{"compound": "cubic ZrRuRhGa", "space_group": "F-43m", "method": "HISS", "remark": "without LO-TO splitting", "highest phonon wavenumber at q = 0 (without LO–TO splitting) [cm^-1]": 237}
{"compound": "orthorhombic HfTi2N2", "space_group": "Immm", "system": "P = 10 GPa", "method": "PET-OMat-S (machine-learned potential)", "remark": "without LO-TO splitting", "highest phonon wavenumber at q = 0 (without LO–TO splitting) [cm^-1]": 634}
{"compound": "rhombohedral CdSrICl3", "space_group": "R3m", "method": "DFT (r2SCAN)", "remark": "without LO-TO splitting", "highest phonon wavenumber at q = 0 (without LO–TO splitting) [cm^-1]": 219}
{"compound": "orthorhombic TaPd5", "space_group": "Cmmm", "system": "(010) in-plane biaxial strain of +2.4%", "method": "DFT-PBEsol", "remark": "without LO-TO splitting", "highest phonon wavenumber at q = 0 (without LO–TO splitting) [cm^-1]": 211}
{"compound": "Ba2CaSnSe3S", "space_group": "Pm", "method": "PET-MAD-S 1.6 (machine-learned potential)", "remark": "without LO-TO splitting", "highest phonon wavenumber at q = 0 (without LO–TO splitting) [cm^-1]": 202}
{"compound": "tetragonal MgIn2S4", "space_group": "P-42m", "method": "PBEsol+D3(BJ)", "remark": "without LO-TO splitting", "highest phonon wavenumber at q = 0 (without LO–TO splitting) [cm^-1]": 372}
{"compound": "D022 NbNi3", "method": "SG4", "remark": "without LO-TO splitting", "highest phonon wavenumber at q = 0 (without LO–TO splitting) [cm^-1]": 248}
{"compound": "Ti4PdHg", "space_group": "P4/mmm", "method": "DFT-PBEsol", "remark": "without LO-TO splitting", "highest phonon wavenumber at q = 0 (without LO–TO splitting) [cm^-1]": 305}
{"compound": "fluorite-type AuIn2", "system": "uniaxially strained by +1.5% along [110]", "method": "hybrid DFT (HSE06)", "remark": "without LO-TO splitting", "highest phonon wavenumber at q = 0 (without LO–TO splitting) [cm^-1]": 118}
{"compound": "triclinic Sc2AsPSe8", "space_group": "P1", "method": "rVV10", "remark": "without LO-TO splitting", "highest phonon wavenumber at q = 0 (without LO–TO splitting) [cm^-1]": 376}
{"compound": "tetragonal YRu2Zn2C", "space_group": "P4/mmm", "method": "SevenNet-0 (machine-learned potential)", "remark": "without LO-TO splitting", "highest phonon wavenumber at q = 0 (without LO–TO splitting) [cm^-1]": 383}
{"compound": "Zr2TiSe4S2", "space_group": "C2/m", "method": "r2SCAN+D3(BJ)", "remark": "without LO-TO splitting", "highest phonon wavenumber at q = 0 (without LO–TO splitting) [cm^-1]": 329}
{"compound": "cubic PdIn", "space_group": "Pm-3m", "system": "uniaxially strained by +0.75% along [111]", "method": "LDA+SOC", "remark": "without LO-TO splitting", "highest phonon wavenumber at q = 0 (without LO–TO splitting) [cm^-1]": 153}
{"compound": "monoclinic Na3AlGa2O6", "space_group": "C2/m", "method": "DFT (r2SCAN)", "remark": "without LO-TO splitting", "highest phonon wavenumber at q = 0 (without LO–TO splitting) [cm^-1]": 598}
{"compound": "tetragonal CaZn3In", "space_group": "I4mm", "method": "DFT (r2SCAN)", "remark": "without LO-TO splitting", "highest phonon wavenumber at q = 0 (without LO–TO splitting) [cm^-1]": 182}
{"compound": "Ti4GaSi", "space_group": "I422", "method": "hybrid DFT (HSE06)", "remark": "without LO-TO splitting", "highest phonon wavenumber at q = 0 (without LO–TO splitting) [cm^-1]": 406}
{"compound": "orthorhombic LiHS", "space_group": "Ama2", "method": "DFT (r2SCAN)", "remark": "without LO-TO splitting", "highest phonon wavenumber at q = 0 (without LO–TO splitting) [cm^-1]": 2659}
{"compound": "rhombohedral Zr2InN", "space_group": "R-3m", "method": "hybrid DFT (HSE06)", "remark": "without LO-TO splitting", "highest phonon wavenumber at q = 0 (without LO–TO splitting) [cm^-1]": 528}
{"compound": "L12 HfPt3", "space_group": "Pm-3m", "system": "(001) in-plane biaxial strain of -0.75%", "method": "SG4", "remark": "without LO-TO splitting", "highest phonon wavenumber at q = 0 (without LO–TO splitting) [cm^-1]": 176}
{"compound": "wolframite-type NiMoO4", "system": "(010) in-plane biaxial strain of -1%", "method": "DFT (r2SCAN)", "remark": "not the ground state; without LO-TO splitting", "highest phonon wavenumber at q = 0 (without LO–TO splitting) [cm^-1]": 849, "measured": "unstrained NiMoO4 (P2/c): highest zone-centre phonon 852 cm⁻¹ (polycrystal, 295 K, Raman spectroscopy)"}
{"compound": "orthorhombic TiRu3Al2", "space_group": "Cmmm", "method": "PET-OMat-S (machine-learned potential)", "remark": "without LO-TO splitting", "highest phonon wavenumber at q = 0 (without LO–TO splitting) [cm^-1]": 327}
{"compound": "BePbPAs", "space_group": "I212121", "method": "DFT-PBEsol", "remark": "without LO-TO splitting", "highest phonon wavenumber at q = 0 (without LO–TO splitting) [cm^-1]": 564}
{"compound": "cubic Ti2WPt", "space_group": "Fm-3m", "method": "PET-OMat-S (machine-learned potential)", "remark": "without LO-TO splitting", "highest phonon wavenumber at q = 0 (without LO–TO splitting) [cm^-1]": 265}
{"compound": "Mg4ZnCd3Hg4", "space_group": "P-43m", "method": "hybrid DFT (HSE06)", "remark": "without LO-TO splitting", "highest phonon wavenumber at q = 0 (without LO–TO splitting) [cm^-1]": 203}